First-principles data

compound & space group & case & lab value & method & remark & energy of formation [eV/atom] \\
\hline
In$_{4}$B$_{2}$N$_{3}$As$_{3}$ & P3m1 & - & - & DFT-r2SCAN & - & 0.30 \\
ordered Cd$_{0.375}$Hg$_{0.625}$Te & R3m & - & - & PET-MAD-S 1.6 (machine-learned potential) & - & -0.35 \\
triclinic N$_{2}$SSeTeY$_{4}$ & P$\bar{1}$ & P-1 order with 80% unlike pairs & - & SevenNet-l3i5+D3(BJ) (machine-learned potential) & - & -1.88 \\
Mn$_{2}$Ag$_{5}$Sb & I4mm & - & - & r²SCAN+rVV10 & doubtful: it includes the strain energy of another functional's geometry & 0.05 \\
RuIr$_{3}$Te$_{8}$ & R$\bar{3}$ & - & - & DFT-r2SCAN & - & -0.30 \\
Sn3SSe2Te3 & P3m1 & - & - & PET-OMat-S (machine-learned potential) & doubtful: it includes the strain energy of another functional's geometry & -0.17 \\
Bi$_{4}$Sn$_{4}$RbCs$_{3}$ & Cm & - & - & DFT-r2SCAN & - & -0.36 \\
Cu$_{3}$CdO$_{4}$ & R$\bar{3}$m & - & - & DFT-PBEsol & - & -0.59 \\
AlKTe$_{2}$ & Cccm & - & - & PBEsol+D3 & doubtful: it includes the strain energy of another functional's geometry & -0.71 \\
Fe$_{3}$Rh & Pmmn & - & - & DFT (LDA) & doubtful: it includes the strain energy of another functional's geometry & -0.07 \\
BiSbSe$_{2}$Te & P3m1 & - & - & RPA@r²SCAN & - & -0.28 \\
Nb6FePd & Pm-3 & - & - & WC & - & -0.09 \\
Cu$_{13}$Pd$_{2}$ & P$\bar{1}$ & - & - & DFT-PBEsol & - & -0.04 \\
HfCoMnSi$_{2}$ & I$\bar{4}$m2 & - & - & DFT-PBEsol & - & -0.68 \\
GaSbO4 & Pnc2 & - & - & DFT-PBEsol & - & -1.70 \\
HfNb2In & P4/mmm & - & - & DFT-HSE06 & doubtful: it includes the strain energy of another functional's geometry & -0.07 \\
Ti2IrPtNi2Ga2 & P-4m2 & - & - & DFT-PBEsol & - & -0.67 \\
Ga8TeSe4S3 & P3m1 & - & - & MS0 & doubtful: it includes the strain energy of another functional's geometry & -0.55 \\
USbTe & P4/nmm & - & - & DFT (LDA) & - & -0.41 \\
Sn$_{3}$Bi$_{2}$P$_{6}$ & R3m & - & - & DFT-r2SCAN & - & 0.11 \\
SnZn$_{2}$As$_{3}$ & Cc & - & - & MACE-MPA-0 (machine-learned potential) & - & -0.15 \\
karrooite (MgTi2O5) & Cmcm & - & formation enthalpy = -2509 kJ/mol (298 K, NIST-JANAF thermochemical tables) & DFT-PBEsol & - & -3.11 \\
Sn2As2Se5 & P-3m1 & - & - & DFT (LDA) & doubtful: it includes the strain energy of another functional's geometry & -0.23 \\
Ca2HgO3 & Immm & - & - & MACE-MPA-0 (machine-learned potential) & - & -2.18 \\